GGA-PBE predicts that CoAuSi2 (Pmn21) (-1.2% uniaxial strain along [100]) has a maximum first-shell Si–neighbour separation r_max of 2.712 angstrom and a mean ε_trans of 0.471 %.
GGA-PBE predicts that TlZnLaMoO₆ (F-43m) has an E_form of -1.9 eV per atom.
SevenNet-0 (machine-learned potential) gives ordered Mg₀.₁₂₅Hg₀.₈₇₅O (P3m1) a K0 of 83 GPa.
SevenNet-l3i5+D3(BJ) (machine-learned potential) predicts that ordered InSe₀.₇₅S₀.₂₅ (P3m1) has an E_form of -0.5 eV per atom.
SevenNet-0 (machine-learned potential) gives VSnS₄ (Cmmm) (P = 1.5 GPa) a cell volume per atom of 21 Å3/atom.
GGA-PBE gives V2RuCoSi2 (R-3m) (-0.5% biaxial strain in the (0001) plane) a density of states N(E) averaged over approximately EF ± 0.2 eV of 0.937 states/eV per atom.
GGA-PBEsol gives PtNiSi (F-43m) (+3% isotropic strain within the (110) plane) a cell volume per atom of 14 Å3/atom.
GGA-PBE gives a two-dimensional (2D) nanosheet of InSbTe₃ (-1% uniaxial strain along the shortest lattice vector) (remark: doubtful: the cells may differ in a second way, such as a distortion that only some of them made, so their differences needn't come from the stated change) an EA of 4.6 eV.
rev-vdW-DF2 predicts that AsAl₃B₂N₆ (P3m1) (P = 3 GPa) has a lattice constant a of 2.905 angstrom, a lattice parameter c of 15.34 angstrom, a mass per unit volume of 3.876 g/cm3, a mean distance to the closest neighbouring atom of 1.730 angstrom, a distance from boron to the closest atom in its first coordination shell of 1.513 angstrom and a maximum first-shell B–neighbour separation r_max of 1.730 angstrom.
GGA-PBE gives CoNiGeSi (P2₁/m) (uniaxial strain ε = +2.25% along [001]) a density of states N(E) averaged over approximately EF ± 0.2 eV of 0.421 states/eV per atom.
PET-MAD-S 1.6 (machine-learned potential) predicts that BaSrAu10 (P6/mmm) (+0.8% uniaxial strain along [0001]) has a cell volume per atom of 22 Å3/atom.
MACE-MPA-0 (machine-learned potential) gives Li₃In₂ (R-3m) a cell volume per atom of 19 Å3/atom. When it is measured, the volume is 19.18 Å³/atom (diffraction).
GGA-PBE gives Na2ZrWS4 (P-6m2) (+0.5% biaxial strain in the (11-20) plane) a lattice constant a of 3.530 angstrom, a lattice parameter c of 14.21 angstrom, a mass per unit volume of 4.892 g/cm3, a mean distance to the closest neighbouring atom of 2.596 angstrom, a distance from zirconium to the closest atom in its first coordination shell of 2.605 angstrom and a maximum first-shell Zr–neighbour separation r_max of 2.611 angstrom.
rev-vdW-DF2 predicts that Mo2SeTe3 (P3m1) (+1% uniaxial strain along [11-20]) has a lattice constant a of 3.478 angstrom, a lattice parameter c of 13.77 angstrom, a mass per unit volume of 7.479 g/cm3, a mean distance to the closest neighbouring atom of 2.669 angstrom, a distance from selenium to the closest atom in its first coordination shell of 2.567 angstrom and a maximum first-shell Se–neighbour separation r_max of 2.575 angstrom.
Stillinger-Weber (force field) predicts that ordered Cd₀.₈Zn₀.₂Se₀.₈Te₀.₂ (R3m) (uniaxial ε_[0001] = +2%, ε⊥ = 0) has an energy difference ΔE with respect to the unstrained lattice of 3.084 meV/atom and a σ (uniaxial, tension positive) of 1.777 GPa.
GGA-PBEsol predicts that BaPbSn₂O₆ (P4/mmm) has an E_form of -1.9 eV per atom.